Calculated properties

mBEEF run on Ba2LaTaO6 (space group C2/m) finished: volume = 16 Å³ per atom
MEAM (force field) run on CoMn3Ni4 (space group P4/mmm), +2.4% uniaxial strain along [110] (remark: not the ground state) finished: volume = 12 Å³ per atom
DFT-HSE06 run on Mg4SeTe3 (space group Pmn2_1) finished: volume = 32 Å³ per atom
DFT (LDA) run on AlBIn4Ir4 (space group C2/m) finished: volume = 16 Å³ per atom
BLYP run on CuO (space group P42/mmc) finished: volume = 12 Å³ per atom [observed: CuO (C2/c): volume = 9.85 Å³/atom (diffraction)]
PET-OMAD-S (machine-learned potential) run on Hg2MgSe5Zn2 (space group Imm2) finished: volume = 26 Å³ per atom
HISS run on O3SnSr (space group Cmcm) finished: volume = 13 Å³ per atom [observed: O3SnSr (Pnma): volume = 13.13 Å³/atom (diffraction)]
PET-OMat-S (machine-learned potential) run on tetragonal AsGe finished: volume = 21 Å³ per atom
r2SCAN+D3(BJ) run on AsP (space group P-3m1), at 4 GPa finished: volume = 20 Å³ per atom
PET-OMat-S (machine-learned potential) run on AgSbSi (space group R3m) finished: volume = 29 Å³ per atom
rMS-RPBEl run on Mg4O3Te5 (space group R3) finished: volume = 21 Å³ per atom
DFT-PBEsol run on CaAl2Te4 (space group P4/nbm), +1% biaxial strain in the (001) plane finished: volume = 31 Å³ per atom
PET-OMat-S (machine-learned potential) run on Ru3Si2Ta (space group P4/mmm) finished: volume = 14 Å³ per atom
GFN1-xTB (tight binding) run on Ge2Si (space group P-3m1), +0.75% biaxial strain in the (0001) plane finished: volume = 24 Å³ per atom
MACE-MPA-0 (machine-learned potential) run on MgPb3S4 (space group Amm2) finished: volume = 26 Å³ per atom
PET-OMAD-S (machine-learned potential) run on Hf2Si2TaZr (space group Fmm2) finished: volume = 18 Å³ per atom
DFT-HSE06 run on CdCu2GeSe3Te (space group Cm), +0.5% uniaxial strain along [010] finished: volume = 25 Å³ per atom
DFT-PBEsol run on CaLiNi2Zn2 (space group P-3m1) finished: volume = 16 Å³ per atom
TM run on CCuNb2S2 (space group P3m1) finished: volume = 14 Å³ per atom
DFT-HSE06 run on O3RbTa (space group Cmmm) finished: volume = 14 Å³ per atom [observed: O3RbTa (C2/m): volume = 16.53 Å³/atom (diffraction)]
HISS run on CdInNiRh (space group F-43m) finished: volume = 15 Å³ per atom
DFT-r2SCAN run on AsSi2Ti6 (space group P-62m) finished: volume = 16 Å³ per atom
mBEEF run on CaSrTe2 (space group R-3m) finished: volume = 36 Å³ per atom
PET-OMAD-S (machine-learned potential) run on RuPt2Li (space group P4/mmm) finished: volume = 14 Å³ per atom
DFT-HSE06 run on CsScS2 (space group P63/mmc) finished: volume = 26 Å³ per atom
DFT-HSE06 run on AsMg2P7 (space group P1) finished: volume = 20 Å³ per atom
SOGGA run on Sc2Se3Te (space group P1), -4.5% biaxial strain in the (010) plane finished: volume = 23 Å³ per atom
DFT-r2SCAN run on CsF6Ge2K (space group Pm) finished: volume = 20 Å³ per atom
TM run on TiSn3C4 (space group P3m1) finished: volume = 15 Å³ per atom
DFT-PBEsol run on AlB2-type CaSi2 (space group P6/mmm), at 10 GPa finished: volume = 17 Å³ per atom [observed: CaSi2 (P-3m1) at ambient pressure: volume = 22.25 Å³/atom (diffraction)]
DFT-PBEsol run on As6In7P (space group R3m), at 6 GPa finished: volume = 25 Å³ per atom
DFT-r2SCAN run on Ir9Nb2Ti (space group P-3m1) finished: volume = 15 Å³ per atom